Computed values

IrGe (space group C2/m) / PBEsol / volume: 16 Å³ per atom [expt.: IrGe (Pnma): volume 15.37 Å³/atom (diffraction)]
Li2CaAsP (space group Fmm2), I4mm ordered phase / r2SCAN / density of states within about 0.4 eV of the Fermi level: 0.108 states/eV per atom
Cd5Hg2Te7 (space group R3m) / r2SCAN / volume: 35 Å³ per atom
C8H6I4 (space group P-1), at p = 1.5 GPa / LDA (remark: doubtful) / mean electron mass: 3.02 electron masses
Nb2MoNi (space group P4/mmm) / MACE-MPA-0 (machine-learned potential) / energy of formation: -0.1 eV per atom
UPtSn (space group P-62m), +1% uniaxial deformation along [1-100] / r2SCAN / volume: 23 Å³ per atom [expt.: unstrained UPtSn (F-43m): volume 24.14 Å³/atom (diffraction)]
Sr4Ag3Sn (space group Pmm2) / PBEsol / volume: 31 Å³ per atom
AuTaF6 (space group P42/mcm) / PET-MAD-S 1.6 (machine-learned potential) / energy of formation: -2.7 eV per atom
BaAl2B2O7 (space group Cmcm) / r2SCAN / energy of formation: -3.1 eV per atom
Au4InGaAl2S8 (space group Amm2) / WC (remark: doubtful: it includes the strain energy of another functional's geometry) / energy of formation: -0.4 eV per atom
Mg4Te2I3Br (space group Cm) / optB86b-vdW / volume: 30 Å³ per atom
Co2GaGe (space group Fm-3m) / HSE06 / calculated band gap: 0.0 eV